{"compound": "the reaction SiH2OCH(CH2N(CH3)2)(CH3)* → dmap* + SiH2* on Ni-terminated δ-Ni2Si(100) (axes b < a < c)", "system": "dmap: 1-dimethylamino-2-propoxide", "method": "RPBE//rev-vdW-DF2", "remark": "not checked against measurements", "reaction energy relative to isolated adsorbed species, without coadsorbate interactions [eV]": 0.53}
{"compound": "the gas-phase dissociative electron attachment e⁻ + CoI(CO)2 → CoI(CO)⁻ + CO", "method": "PBE0-D3(BJ)//ωB97X-D3(BJ)", "remark": "not checked against measurements", "thermodynamic threshold (T = 0 K) [eV]": -0.70}
{"compound": "F at the position of one O atom in amorphous HfO2 between W(110) electrodes", "system": "2.1 Å from the terminating plane of the electrode at interface 1, local bonding 1 Hf + 3 W, density per area 8.8×10¹³ cm⁻²", "method": "HSE", "remark": "one site in one model; the defect moves or rebonds away from this site", "Bader charge transfer from defect to electrode, in electrons gained by the electrode": 0.53, "atoms-in-molecules (AIM) net charge on the fluorine atom [e]": -0.83}
{"compound": "hexagonal Zr5Sn4", "space_group": "P6_3/mcm", "lab value": "a = 8.765 Å (hexagonal Ti5Ga4-like filled Mn5Si3 type (Ti5Si4 type in paper), powder XRD)", "method": "r²SCAN", "a-axis lattice constant [Å]": 8.824, "cell length c [Å]": 5.963}
{"compound": "amorphous In-Zn oxide (In:Zn = 1:1)", "system": "In atom (neighbours O at 2.07, 2.14, 2.18 and 2.25 Å; H at 1.83 Å; nearest metal Zn at 2.98 Å; 1.83 Å from the defect) at an O vacancy holding two H (charge +1; as two H on metals; the missing O was bonded to 2 In and 1 Zn; nearest metals Zn at 1.8 Å, In at 2.1 Å, In at 2.2 Å, In at 3.2 Å and In at 3.4 Å)", "method": "HSE06 on r2SCAN geometries", "remark": "a learned potential made the glass; the structure isn't a minimum in HSE06; this form is never the stable one in HSE06", "atomic s spin population ρ_s in the PAW sphere [electrons]": 0.002, "on-site p spin magnetisation within the PAW radius [electrons]": 0.004, "d component of the site-projected spin magnetisation (PAW sphere) [electrons]": 0.003}
{"compound": "HfO2(-111) (monoclinic, clean surface)", "system": "surface Hf atom (bonded to 6 O, and to F of the adsorbate; 1.1 Å below the adsorbate-free surface's top heavy atom) beside intact adsorbed CF4, areal coverage of 0.76 per square nanometer", "method": "r2SCAN+rVV10", "minimum Hf–O bond length [Å]": 2.01, "Hf-O bond length (max) [Å]": 2.23, "length of the Hf-F bond to the adsorbed species [Å]": 2.62}
{"compound": "strontium-doped HfO2 in the polar Pca2_1 phase, Sr on 6.25% of cation sites with compensating V_O on 3.12% of O sites", "system": "(111)-oriented film, ε = +2% (biaxial), one Hf30Sr2O62 special quasirandom structure, monodomain, x1 along the long cell axis, x3 along P referenced to fluorite", "method": "GGA-PBEsol", "remark": "not checked against measurements; the polar phase is strongly distorted", "stiffness matrix element C44 [GPa]": 71, "stiffness matrix element C55 [GPa]": 51, "stiffness matrix element C66 [GPa]": 51}
{"compound": "Σ99 (771)[1-10] symmetric tilt grain boundary in diamond-cubic Ge", "method": "r²SCAN", "remark": "a lower structure may exist; may depend on the cell's size", "minimum Ge-Ge separation [Å]": 2.38}
{"compound": "CH3N(CH2)CH2O_ads on copper (111)", "method": "RPBE//rev-vdW-DF2", "remark": "the same calculation in rev-vdW-DF2 missed its lab check", "energy of formation from CH4(g), NH3(g), H2O(g) and H2(g) [eV]": 5.53}
{"compound": "reaction MoH2Cp2(g) + 10 HCOOH(g) → Mo(s) + 20 CO(g) + 16 H2(g)", "method": "ωB97M(2) with measured sublimation enthalpies", "remark": "the same calculation in ωB97M-V missed its lab check", "heat of reaction at 298 K (ΔH) [eV]": 14.05}
{"compound": "cluster of 2 Cu atoms on a single layer of 1T-PtSe2", "system": "non-reacted adsorption configuration", "method": "r2SCAN+rVV10", "remark": "this method missed its lab check", "energy of the heaped or upright form less the flat-lying form [eV]": 0.53}
{"compound": "polar orthorhombic (Pca21) Hf0.5Zr0.5O2 with Y on 3.12% of the cation sites and H on 1.56% of the anion sites", "system": "zero pressure, one Zr16Hf15YO63H SQS", "method": "r2SCAN+rVV10", "remark": "not checked against measurements", "unit-cell parameter a [Å]": 5.255, "lattice parameter b [Å]": 5.047, "cell length c [Å]": 5.074}